First-principles data

orthorhombic Hf2Ru2SiGe3 (No. 38) by hybrid DFT (HSE06) => DOS within ~0.2 eV of EF 0.260 states/eV per atom
orthorhombic TaPt6Ga (No. 38) by DFT (r2SCAN) => volume per atom 15.4 A^3/atom
rhombohedral CB4Cl6O (No. 160), at 1 GPa by evGW0@PBEsol => calculated Eg (direct) 7.073 eV
orthorhombic Mn2N (No. 58), +1% biaxial strain in the (001) plane by MS2 => DOS within ~0.2 eV of EF 0.515 states/eV per atom, spin polarisation near the Fermi level -8.77 %, largest local spin magnetic moment μ_spin 2.463 μB; vs measured: unstrained Mn2N (orthorhombic, Pbcn): ordered moment 1.6 μB (for Mn, 120 K)
tetragonal Ti3Fe2Pd (No. 123) by WC => DOS within ~0.2 eV of EF 0.705 states/eV per atom
rhombohedral Sb4S3 (No. 166), +2% biaxial strain in the (0001) plane, other dimensions held by HSEsol => calculated band gap 0.00 eV
monoclinic Ag2AuSb4 (No. 12) by DFT (LDA) => minimum optical phonon frequency ω_min at the Γ point (imaginary modes negative) 38.32 1/cm
R-phase BiFeO3 by hybrid DFT (HSE06) => average electron effective mass 2.06 m_e
cubic Ru3Ga (No. 221) by SevenNet-0 (machine-learned potential) => volume per atom 14.0 A^3/atom
MnCr2SiSe6 (R3) by hybrid DFT (HSE06) => magnetic moment per atom 1.10 μB per atom
Cu2CdSnS4 (Pmm2) by DFT-PBEsol => volume per atom 20.9 A^3/atom
tetragonal Ru4CoAu4 (No. 139), -2.4% biaxial strain in the (100) plane by HISS (remark: doubtful) => total energy per atom referenced to zero strain 11.84 meV atom⁻¹, ⟨σ∥⟩ (tension positive) -5.151 GPa
Ti2AlC MAX phase, +4.5% biaxial strain in the (10-10) plane by SevenNet-l3i5 (machine-learned potential) => volume per atom 14.8 A^3/atom
orthorhombic BaBiCuTe3 (No. 63) by rSCAN => calculated band gap 0.95 eV
Ba2LaRuO6 (R-3), +1.6% uniaxial strain along [1-100] by TASK => largest local spin magnetic moment μ_spin 2.177 μB; vs measured: unstrained Ba2LaRuO6 (P-1): ordered moment 1.96 μB (powder, for Ru, neutron diffraction)
triclinic C3H5NO2 (No. 2) by HSE06+BSE => EB of the lowest-lying direct exciton 3.050 eV, EX (lowest bright state) 5.219 eV, index of refraction n at a wavelength of 589 nm accounting for electron-hole attraction 1.680